First-principles data

## Cu3Au-type Nb3Si
vdW-DF-C09 results
average volume per atom: 16.5 Å3/atom
measured: volume 18.79 Å³/atom (diffraction)

## 4H-ZnS, starting from the P63mc structure
DFT-PBEsol results
average volume per atom: 19.2 Å3/atom
measured: volume 19.81 Å³/atom (4-layer polytype, diffraction)

## Sr2HfNbO6 [P4/mmm]
DFT-PBEsol results
average volume per atom: 13.4 Å3/atom

## monoclinic Mo3TaS6Se2 [#6], +2% (001) biaxial strain
PBE+D3(BJ) results
average volume per atom: 18.9 Å3/atom

## BiP [R3m]
PBE+D3(BJ) results
average volume per atom: 24.7 Å3/atom

## trigonal MgSiN2 [#156]
PBEsol+D3(BJ) results
average volume per atom: 10.8 Å3/atom

## wurtzite ZnSe [#186]
vdW-DF-cx results
average volume per atom: 23.3 Å3/atom
measured: volume 22.39 Å³/atom (diffraction)

## α-AlF3
RPBE results
average volume per atom: 12.2 Å3/atom
measured: volume 10.92 Å³/atom (diffraction)

## rhombohedral PbAgAuPd [#166], at 5 GPa
PET-OMat-S (machine-learned potential) results
average volume per atom: 18.6 Å3/atom

## In4GaAs2Sb3 [R3m]
PET-OMAD-S (machine-learned potential) results
average volume per atom: 30.8 Å3/atom

## rhombohedral MoNb [#166]
DFT-PBE results
average volume per atom: 17.3 Å3/atom

## tetragonal Al2PtCo [#123]
MACE-MPA-0 (machine-learned potential) results
average volume per atom: 13.2 Å3/atom

## TiV2NbO8 [Immm]
optB88-vdW results
average volume per atom: 10.7 Å3/atom

## rhombohedral YKS2 [#166]
DFT-PBE results
average volume per atom: 26.2 Å3/atom
measured: volume 25.54 Å³/atom (293 K, diffraction)

## YNbMo2 [P2/m]
DFT-PBE results
average volume per atom: 19.3 Å3/atom

## SnSi3 [P3m1], +1.6% biaxial strain in the (0001) plane
GFN1-xTB (tight binding) results
average volume per atom: 24.7 Å3/atom

## trigonal ZnCdSSe [#156], -2.4% (0001) biaxial strain
SevenNet-0 (machine-learned potential) results
average volume per atom: 24.1 Å3/atom

## orthorhombic NiNaKF4 [#42], +2% (110) biaxial strain
DFT-r2SCAN results
average volume per atom: 14.1 Å3/atom

## hexagonal CdGeAs4P2 [#187], at 6 GPa
DFT-PBEsol results
average volume per atom: 17.5 Å3/atom

## cubic PdFe [#221]
DFT (LDA) results
remark: not the ground state
average volume per atom: 13.0 Å3/atom

## orthorhombic Ti2N2ClBr [#25]
PBE+D3(BJ) results
average volume per atom: 17.3 Å3/atom

## rhombohedral ZnCl2 [#166]
DFT (LDA) results
average volume per atom: 19.8 Å3/atom
measured: ZnCl2 (P21/c): volume 25.10 Å³/atom (diffraction)

## orthorhombic TiAl2SrO6 [#44]
MACE-MPA-0 (machine-learned potential) results
average volume per atom: 10.4 Å3/atom

## WVB2 [Pmm2]
PET-OMAD-S (machine-learned potential) results
remark: doubtful: it relaxed to a cell whose proportions differ from the given one's by over 8%
average volume per atom: 10.8 Å3/atom

## orthorhombic ordered PdGe0.5Si0.5 [#31]
PW91 results
average volume per atom: 16.0 Å3/atom

## hexagonal ordered W0.5Mo0.5S2 [#187]
PET-OMat-S+D3(BJ) (machine-learned potential) results
average volume per atom: 17.6 Å3/atom

## SiGe [P-6m2], +0.8% biaxial strain in the (0001) plane
DFT-r2SCAN results
average volume per atom: 21.6 Å3/atom

## orthorhombic RuVO4 [#65], +2.4% [001] uniaxial strain
DFT-PBE results
average volume per atom: 10.3 Å3/atom

## orthorhombic NbCu3Se2S2 [#35], +0.5% (001) biaxial strain
DFT-PBE results
average volume per atom: 22.5 Å3/atom

## tetragonal TiSiC2 [#115]
DFT-PBE results
average volume per atom: 11.9 Å3/atom

## monoclinic WTiO5 [#6], at 7.5 GPa
DFT-PBEsol results
average volume per atom: 11.4 Å3/atom

## NaNb4O5F [P4/mmm], -1% biaxial strain in the (001) plane
DFT-r2SCAN results
average volume per atom: 12.7 Å3/atom